Calculated properties

CuAu-ordered AlInAs2 (uniaxial strain ∥ [110]: -0.8%) was studied in PBEsol, where its volume equals 25.3 Å³ per atom. Within MACE-MPA-0+D3(BJ) (machine-learned potential), W4S3Se5 (P3m1) (uniaxial [0001] strain of +2.25%, laterally clamped) is found to have an energy relative to the unstrained cell of 2.226 meV/atom and a uniaxial stress, positive in tension of 1.491 GPa. Zn5S2Se2Te (I-4m2) (uniaxial [001] strain of +3%, laterally clamped) was studied in Stillinger-Weber (force field), where its energy relative to the unstrained cell equals 6.514 meV/atom and its uniaxial stress, positive in tension equals 2.977 GPa. Within LDA, MoReS2Se2 (P3m1) is found to have a magnetic moment of 0.00 μB per atom. Within AM05, BiFeO2S (P4mm) (remark: not the ground state) is found to have a magnetic moment of 0.97 μB per atom. Within LDA, KAlHf2O6 (P4/mmm) (remark: doubtful: it includes the strain energy of another functional's geometry) is found to have a formation energy of -2.86 eV per atom. Within SCAN, SnGe3Si2Sb8 (Pm) is found to have a theoretical band gap of 0.00 eV. ScGaO3 (R32) was studied in HSEsol, where its theoretical smallest direct gap equals 5.684 eV. Ba2Sc4ZrTiO12 (Pm) was studied in BLYP (remark: doubtful), where its hole mass (harmonic mean over directions) equals 1.855 m_e. MgZnTe2 (P3m1) (+2% biaxial strain in the (0001) plane, other dimensions held) was studied in LDA, where its energy relative to the unstrained cell equals 7.168 meV/atom and its mean in-plane stress, positive in tension equals 1.826 GPa. Within LDA, β-Ti3Au (Pm-3n) (-0.8% (001) biaxial strain) is found to have a density of states within about 0.2 eV of the Fermi level of 0.995 states/eV per atom. In2GaAlN4 (P3m1) was studied in PBEsol, where its volume equals 13.2 Å³ per atom. Within r2SCAN+D4, MgAl2O4 (Imma) (remark: without LO-TO splitting) is found to have a highest zone-center phonon of 780 cm⁻¹. Measurements on MgAl2O4 (cubic spinel, Fd-3m) find a highest zone-centre phonon of 768 cm⁻¹ (single crystal, confocal Raman). boron orthophosphate (P3221) (P = 15 GPa) was studied in PBE0, where its theoretical band gap equals 10.64 eV. Within r²SCAN, SnWN2Se2 (P4mm) is found to have a density of states within about 0.2 eV of the Fermi level of 0.379 states/eV per atom. AsTaSe4 (Cmmm) was studied in PBEsol, where its theoretical band gap equals 0.00 eV.